Calculations on monoclinic Hf2TiPd2Ni2Sb4 in Pm (at 8 GPa) with GGA-PBEsol yield a volume of 17.6 Å³ per atom. With LDA, we obtain for trigonal GeBi2Sb2Te7 in P-3m1 a volume of 31.0 Å³ per atom. Calculations on rhombohedral Zr3VSe8 in R-3m with rVV10 yield a volume of 25.5 Å³ per atom. Calculations on rhombohedral La2NiVO6 in R-3 (at 1.5 GPa) with SevenNet-0 (machine-learned potential) yield a volume of 12.1 Å³ per atom. In the lab, Nb5Si3 (I4/mcm) shows a volume of 16.03 Å³/atom (diffraction). With r²SCAN, we obtain for tetragonal Nb5Si3 in I4/mcm a volume of 16.1 Å³ per atom. When BiF3 (Fm-3m) is measured, the volume is 12.10 Å³/atom (295 K, diffraction). Calculations on orthorhombic BiF3 in Cmcm with MACE-MPA-0+D3(BJ) (machine-learned potential) yield a volume of 13.7 Å³ per atom. Calculations on trigonal FeSi2C6P6 in P-31m with r²SCAN+rVV10 yield a volume of 17.8 Å³ per atom. Calculations on tetragonal Cr2Co3 in I4/mmm with PET-OMat-S (machine-learned potential) yield a volume of 10.8 Å³ per atom. In experiments on C4H6I2N2Zn (Cmcm) at ambient pressure, the volume is 17.37 Å³/atom (220 K, diffraction). With rVV10, we obtain for C4H6I2N2Zn in Cmcm (at 8 GPa) a volume of 12.3 Å³ per atom. Calculations on hexagonal BaCaNH in P6_3mc (+2.4% uniaxial strain along [0001]) with GGA-PBEsol yield a volume of 19.0 Å³ per atom. Calculations on triclinic Ag4TeSe2 in P1 (+2% uniaxial strain along [100]) with GGA-PBEsol yield a volume of 22.2 Å³ per atom. With GGA-PBEsol, we obtain for L12 FePd3 in Pm-3m (spins alternating (111) planes) a volume of 14.0 Å³ per atom. Calculations on cubic KYHfTiO6 in F-43m (at 4 GPa) with r²SCAN yield a volume of 12.3 Å³ per atom. Calculations on monoclinic SbS2 in C2/m with r²SCAN+rVV10 yield a volume of 25.2 Å³ per atom. With r²SCAN, we obtain for orthorhombic K2SnAs2 in Ibam (+1.6% uniaxial strain along [010]) a volume of 34.2 Å³ per atom. Experiment gives unstrained Ag3AsSe3 (R3c) a volume of 23.06 Å³/atom (diffraction). With GGA-PBEsol, we obtain for Ag3AsSe3 in R3c (+0.75% biaxial strain in the (0001) plane) a volume of 22.3 Å³ per atom.